crystal & symmetry & case & method & remark & result & expt. \\
\hline
copper germanium telluride & Imm2 & - & SG4 & - & density of states N(E) averaged over approximately EF ± 0.2 eV 0.176 states/eV per atom & - \\
rhombohedral molybdenum disulphide & - & +3.6% [1-100]/[0001] shear strain & HSE06+D3 & without LO-TO splitting & highest phonon wavenumber at q = 0 (without LO–TO splitting) 495 cm^-1 & unstrained MoS2 (P63/mmc): highest zone-centre phonon = 470 cm⁻¹ (300 K, infrared reflectivity) \\
Tl₂Au₄SbBi & Fmmm & - & rMS-RPBEl & doubtful & density of states N(E) averaged over approximately EF ± 0.2 eV 0.416 states/eV per atom & - \\
BaCaRh2Ge2 & P4mm & - & PBEsol & - & density of states N(E) averaged over approximately EF ± 0.2 eV 0.598 states/eV per atom; isotropic shear modulus μ (Hill approximation) 28.20 GPa; Young's modulus (Voigt–Reuss–Hill average) 67.90 GPa; elastic stiffness coefficient c11 123.8 GPa; elastic stiffness coefficient c12 45.44 GPa; elastic stiffness coefficient c13 26.19 GPa & - \\
IrCu₈ & I4/mmm & under uniaxial strain of -1.5% in the [110] direction & r2SCAN & - & density of states N(E) averaged over approximately EF ± 0.2 eV 0.423 states/eV per atom; strain energy Es 0.609 meV per atom; stress along the uniaxial loading direction (positive for tension) -1.049 GPa & - \\
Ruddlesden–Popper Sr₃Ti₂O₇ & - & (001)-plane biaxial strain: -1.6% & PBEsol & - & min. optical phonon freq. at Γ (imag. as negative) 93.40 cm^-1; average ε∞ 5.453; orientationally averaged refractive index in the long-wavelength limit 2.335; signed birefringence (nε − nω) -0.077 & unstrained Sr3Ti2O7 (I4/mmm): electronic permittivity = 4.7 (powder, infrared reflectivity fit) \\
Ga2AlBSb4 & P3m1 & +1% biaxial strain in the (0001) plane & MACE-MPA-0 (machine-learned potential) & without LO-TO splitting & highest phonon wavenumber at q = 0 (without LO–TO splitting) 446 cm^-1 & - \\
BaMoN₂ & P4/nmm & - & PET-MAD-S 1.6 (machine-learned potential) & - & min. optical phonon freq. at Γ (imag. as negative) -168.9 cm^-1 & - \\